First-principles data

r2SCAN run on SiO2 (I41/amd), (100) surface, 7.0 Å film finished: VBM depth below vacuum = 7.45 eV; vs observed: SiO2 (amorphous): ionisation energy 9.4 eV
PET-OMat-S+D3(BJ) (machine-learned potential) run on epsilon-indium monoselenide finished: mean atomic volume = 29.3 Å³/atom
r2SCAN run on alpha-lithium metaborate, Cl_O (4-fold site), 1/16 substitution finished: total spin moment per cell = 1 μB, largest atomic spin magnetic moment = 0.279 μB
PBE run on Pb2SeTe (R-3m, rhombohedral), (11-20) facet, thickness t = 6.8 Å finished: mean nearest-neighbour distance = 3.072 angstrom, extent of the slab's atomic coordinates along the surface normal = 4.624 angstrom, shortest interatomic contact = 3.011 angstrom
BLYP run on Zr2S2SeTe, isolated sheet (remark: doubtful) finished: electron affinity = 4.70 eV
PBEsol run on AlGa3O6 (aluminum gallium oxide) (R3, rhombohedral) (remark: doubtful: it includes the strain energy of another functional's geometry) finished: ΔH_mix relative to Al2O3 (R-3) and Ga2O3 (R-3) = 10.01 meV per atom
PBE0@PBE run on AgLiS (silver lithium sulfide) (Cmcm, orthorhombic), (1 0 0) facet, thickness t = 6.8 Å finished: calculated direct gap Eg,dir = 3.886 eV
PBE0@PBE run on Hf2ZrSe6 (hafnium zirconium selenide) (P-31m, trigonal), isolated sheet, layer number N = 1 finished: calculated VBM–CBM gap = 1.94 eV
PBE+D3 run on SnSiO4 (Pc), neutral O vacancy (site 3 of 4), 24-atom cell finished: calculated maximum bandgap in the neighbourhood of the Fermi energy = 2.787 eV, calculated occupied-unoccupied gap = 2.787 eV
RPBE run on hcp Ru (P63/mmc), (10-10) surface, 18.8 Å film (remark: doubtful: it includes the strain energy of another functional's geometry) finished: surface energy γ = 2.91 J/m2
revPBE run on Fe2CoNi intermetallic (P4/mmm, tetragonal) finished: density of states within about 0.4 eV of the Fermi energy = 1.017 states/eV per atom, electron spin polarization in an energy window around EF = -70.91 %, largest atomic spin magnetic moment = 2.781 μB
PBEsol run on Ba2Si3Ge (Imm2, orthorhombic), (0 1 0) facet, thickness t = 7.1 Å finished: surface energy γ = 0.82 J/m2
PET-MAD-S 1.6 (machine-learned potential) run on PbCdSSe (R3m, rhombohedral), (11-20) facet, thickness t = 10.6 Å finished: surface energy γ = 0.34 J/m2
LAK run on WMoTe2S2, isolated sheet finished: electron affinity = 3.61 eV
rev-vdW-DF2 run on CuSnO2 (copper tin oxide) (P4mm, tetragonal), isolated sheet, 3 layers thick finished: energy of cleavage = 0.27 J/m2
LDA run on WMo2 intermetallic (I4/mmm, tetragonal), (0 0 1) facet, thickness t = 18.8 Å finished: work function φ = 4.22 eV
LDA run on SnBiSbTe4 (P2_1/m, monoclinic) finished: heat of formation = -0.19 eV atom⁻¹
PBEsol run on Ge3Si7 (Imm2, orthorhombic) finished: heat of formation = 0.02 eV atom⁻¹
MACE-MPA-0 (machine-learned potential) run on Ba2ZrSnO6 (Fm-3m), neutral Zr vacancy, 40-atom cell, from the pure elements finished: ΔEf = 14.91 eV
LDA+U run on wurtzite ZnO (P63mc), (10-10) surface, 11.2 Å film finished: electron affinity = 5.19 eV; vs observed: electron affinity 4.6 eV ((10-10) face)
PBE run on Ti2CSn MAX phase, Pb_Sn, 1/8 substitution finished: density of states within about 0.4 eV of the Fermi energy = 0.489 states/eV per atom
PBE+D3(BJ) run on zirconium ditelluride (P-3m1, trigonal), Br_Te, 12.5% Br-doped, under -0.75% (0001) epitaxial strain finished: cell length a = 3.846 angstrom, c = 6.597 angstrom, doped-site bond distance d_avg, averaged over the 3 nearest neighbours = 2.796 angstrom, change in cell volume per atom = 0.481 %
r2SCAN run on Sc8AlGaN10 (scandium aluminum gallium nitride) (R-3m, rhombohedral) (remark: doubtful: it includes the strain energy of another functional's geometry) finished: ΔH_mix relative to Sc4GaN5 (R-3m) and Sc4AlN5 (R-3m) = 0.808 meV per atom
LDA run on GeSiO4 (P2_12_12, orthorhombic) finished: calculated maximum bandgap in the neighbourhood of the Fermi energy = 2.866 eV, calculated occupied-unoccupied gap = 2.866 eV
BLYP run on MnPtSb (F-43m), (110) surface, 6.6 Å film finished: largest atomic spin magnetic moment = 3.894 μB
r2SCAN run on Mo2Te3S (Cm, monoclinic), isolated sheet, 2 layers thick (remark: doubtful) finished: electron affinity = 3.67 eV
PBEsol run on Pb5SnS4Se2 (P1, triclinic), V_Pb^{0} (site 2 of 5), 36-atom host supercell, chemical potentials taken from the elemental phases (remark: doubtful) finished: ΔEf = 1.62 eV
HSEsol run on Mg6SiSnGe (Imm2, orthorhombic) finished: calculated VBM–CBM gap = 0.47 eV
MACE-MPA-0 (machine-learned potential) run on WIrO4 (tungsten iridium oxide) (P2_1/c, monoclinic) finished: lowest zone-centre optic mode frequency (negative when imaginary) = 95.73 cm^-1
PBE run on SnCd2Se2Te (P3m1, trigonal), (11-20) facet, thickness t = 8.4 Å finished: VBM depth below vacuum = 4.40 eV
r2SCAN run on In2TeSe, isolated sheet (remark: doubtful) finished: electron affinity = 4.07 eV
LDA run on hexagonal yttrium oxide (P-3m1, trigonal), (0001) facet, thickness t = 5.9 Å finished: surface energy γ = 1.13 J/m2; vs observed: Y2O3 (cubic, Ia-3): mean surface energy 1.66 J/m² (surface enthalpy)